rhombohedral Lu4B6O15 (R3, #146) | DFT (r2SCAN) | cell volume per atom 14.0 Å³ per atom
orthorhombic Ti2B2C (Cmcm, #63) | DFT (r2SCAN) | magnetization M 0.00 μB per atom
LuBO3 (Cmcm) | PBE0 | calculated lowest direct bandgap 6.55 eV | crystal density 5.84 g/cc; vs lab value: LuBO3 (phase not stated): density 6.9 g/cm³
orthorhombic platinum diiodide (Pnnm, #58), temperature: 300 | r²SCAN+rVV10 | phonon thermal conductivity κ_ph in the direction where it is highest, from the Boltzmann equation with r2SCAN at 300 K 5.71 W/m·K | κ_L (avg., isotopically pure, 300 K, r2SCAN-BTE) 2.15 W/m·K | four-phonon scattering rate of heat-carrying phonons normalized to their total rate at 300 K (Boltzmann equation, r2SCAN functional) 28.1 % | Λ_50 at 300 K (phonon BTE, r2SCAN) 11.4 nm | aa component of the lattice thermal conductivity tensor at 300 K (BTE with r2SCAN force constants) 0.36 W/m·K | phonon thermal conductivity along b at 300 K from r²SCAN Boltzmann transport calculations 0.36 W/m·K
trigonal CuBe2CoO4 (P-3m1, #164) | r²SCAN+U | magnetization M 0.00 μB per atom
monoclinic NaPb2LaSnSe5 (Cm, #8) | DFT (r2SCAN) | cell volume per atom 29.0 Å³ per atom
Sb3O3(BO3) (P-1) | hybrid DFT (HSE06) | magnetization M 0.00 μB per atom
In4AsP3 (Pmn21), (110) surface | r²SCAN+rVV10 | surface energy 0.73 J/m²
orthorhombic BeAl2S4 (Pnma, #62) | hybrid DFT (HSE06) | calculated lowest direct bandgap 3.67 eV
tetragonal NbGaSi (I4_1/amd, #141) | r²SCAN+D4 | bulk modulus B_0 163 GPa
NaHg (Pm-3m) | r²SCAN+rVV10, from the optical spectrum | plasma frequency of the conduction electrons 7.44 eV
orthorhombic BiGaO3 (Cmc2_1, #36) | DFT (r2SCAN) | magnetization M 0.00 μB per atom
hexagonal Mg2Cu3Zn (P6_3/mmc, #194) | DFT (r2SCAN) | E_f -0.18 eV/atom
NaBiTi2O6 (R3) | r²SCANh | low-frequency dielectric constant 86.7; vs lab value: Bi0.5Na0.5TiO3 (alloy, rhombohedral perovskite, R3c): static permittivity 525 (ceramic, at 1 MHz)
monoclinic CaAlO(BO3) (C2/c, #15) | DFT (r2SCAN) | low-frequency dielectric constant 6.8
cubic dysprosium titanate (Fd-3m, #227) | r²SCAN with the gap of HSE06, with independent particles | film extinction coefficient at 193 nm 0.90 | index of refraction of the film at 193 nm 1.93
Sc2Ti2N3 (C2/m) | DFT (r2SCAN) | E_f -1.83 eV/atom
hexagonal SnSb2Te4 (P6_3mc, #186) | r²SCAN+rVV10 | cell volume per atom 32.7 Å³ per atom; vs lab value: SnSb2Te4 (R-3m): volume 31.94 Å³/atom (diffraction)
triclinic BiAsO3 (P-1, #2), (010) slab | r²SCAN+D4 | IP 5.37 eV
tetragonal Bi2GaS4 (P-4m2, #115) | DFT (r2SCAN) | transparency bandwidth above the lowest plasmon energy 0.00 eV | width of the spectral range with hyperbolic behavior 0.42 eV | chroma 7 | L* 66 | a* (+ red, − green) -3 | b* color value (+ yellow, − blue) -6
monoclinic Cu3Co2AlO6 (C2/m, #12) | r²SCAN+U | magnetization M 0.00 μB per atom
SrBeI4 (Pnma) | r²SCAN+rVV10 | cell volume per atom 38.0 Å³ per atom
tetragonal Li4RhH4 (I4/m, #87) | DFT (r2SCAN) | magnetization M 0.00 μB per atom
triclinic Ni5Al6O14 (P-1, #2) | Boltzmann equation in the hybrid HSE06 | relative coherence contribution to the lattice thermal conductivity at 300 K (BTE, HSE06) 7.00 % | mean ratio of phonon linewidth to phonon frequency at 300 K from the Boltzmann equation with HSE06 force constants 1.00 %